Calculated properties

crystal & symmetry & system & functional & result & observed \\
\hline
Cu2ZnGeTe4 & I-4 & at 6 GPa & HSE06 hybrid DFT & calculated direct gap E$_g$,dir 0.966 eV & - \\
CdCoCsH$_6$ & P312 & - & MN12-L & calculated direct gap E$_g$,dir 1.509 eV & - \\
C$_{18}$H$_4$Cl$_4$N$_4$S$_4$ & P$\bar{1}$ & under 2 GPa & r2SCAN+rVV10 & calculated direct gap E$_g$,dir 1.342 eV & - \\
Au$_2$CdGeS$_4$ & Pmn2$_1$ & - & SCAN & calculated direct gap E$_g$,dir 1.538 eV & - \\
Ga$_3$In$_3$Se$_4$Te$_2$ & - & ultrathin sheet & r2SCAN meta-GGA & calculated direct gap E$_g$,dir 1.661 eV & - \\
CsKPdSi$_2$ & P$\bar{6}$m2 & - & r2SCAN meta-GGA & calculated direct gap E$_g$,dir 0.644 eV & - \\
C$_3$H$_3$BrO$_2$ & Cmc2$_1$ & under 3 GPa & HSE06+D3 & calculated direct gap E$_g$,dir 4.022 eV; median optical transition energy 10.43 eV & - \\
C2H18CdN2O12S2 & P-1 & +0.8% biaxial strain in the (001) plane & rVV10 & calculated direct gap E$_g$,dir 4.449 eV & - \\
O$_3$SrTi & P4mm & - & GW (G0W0 from PBE) & calculated direct gap E$_g$,dir 3.777 eV & O3SrTi (Pm-3m): smallest direct gap = 3.85 eV (spectroscopic ellipsometry at room temperature) \\
Cs$_2$I$_6$LiLu & Fm$\bar{3}$m & - & HSE12s & calculated direct gap E$_g$,dir 4.348 eV & - \\
Ag2O3 & Fdd2 & +2% biaxial strain in the (100) plane & OFR2 & calculated direct gap E$_g$,dir 0.602 eV & - \\
C$_7$H$_8$N$_4$S & P2$_1$ & under 2 GPa & DD-RSH-CAM & calculated direct gap E$_g$,dir 5.005 eV & - \\